crystal, case, functional, remark, result, experimental value
1T-HfSe2, "2D slab, 3-layer slab", PBE, -, calculated min. direct gap 1.494 eV, "bulk HfSe2 (1T, P-3m1): smallest direct gap 2.02 eV (reflectivity)"
willemite-II Si3N4, "O replacing N, 6.25% O-doped", PBEsol, doubtful, total magnetic moment per cell 0.281 μB; highest spin moment of any atom 0.011 μB, -